Calculations on 2H-GaN (thickness 25 µm, doping 2e15 cm⁻³) with PBE bands corrected to HSE06 with PBE electron-phonon scattering, in energy-diffusion and device equations yield a breakdown voltage of 3190 V and a peak field at breakdown of 1.76 MV/cm.
Calculations on intermetallic Co₂NiGa₃ [P3̄m1] with PBE yield a volume of 12 Å³ per atom.
With r2SCAN, we obtain for palladium platinum selenide (Pd₂Pt₂Se) [Cmcm] a density of 12.77 g/cm³, an energy above competing phases of 69 meV/atom, a cohesive energy of 4.54 eV/atom and a states at Fermi level of 0.99 per eV per atom.
With VASP (PBEsol with hybrid band edges), we obtain for GaAs grown in a hydrogen ambient (10^−1 bar, 600 °C, anion share 0.38) with Zn at a doping level of 10^16.4 cm⁻³ and given a post-growth anneal at 400 °C (remark: in holes, at the solubility limit) a log10 of the doping limit per cm³ of 19.23.
With VASP (PBEsol with hybrid band edges), we obtain for CdTe containing 10^18.8 P atoms/cm³, grown at 1000 °C and anion richness 0.3 (0 = anion-poor, 1 = anion-rich) (remark: in holes, at the solubility limit) a log10 of the doping limit per cm³ of 18.42.
Calculations on intermetallic RhCu₂Be₂ [I4/mmm] with r2SCAN yield a density of 7.89 g/cm³, an energy above competing phases of 29 meV/atom, a cohesive energy of 4.50 eV/atom and a states at Fermi level of 0.21 per eV per atom.
With r2SCAN+rVV10, we obtain for intermetallic ScMgAu₂ (100) [Fm3̄m] a surface energy of 1.7 J/m².
Calculations on cubic perovskite BaZrO₃ with r2SCAN yield a volume of 15 Å³ per atom. As measured, it has a volume of 14.73 Å³/atom (diffraction).
With r2SCAN, we obtain for TaNb₄Te₂S₂ [Cm] a volume of 19 Å³ per atom.
With our DFT code (LDA), we obtain for the (111) silicon face of cubic SiC strained by +2.5% and functionalized with one-third of a monolayer each of chlorine, fluorine and hydrogen a grafting energy of -0.680 eV per site and an electron affinity of 5.73 eV.
Calculations on intermetallic PaPt (110) [Pm3̄m] with PBE yield a work function of 2.9 eV.
Calculations on intermetallic LaNiGa₂ (010) [Cmcm] with RPBE yield an adsorption energy of O by RPBE of -2.10 eV.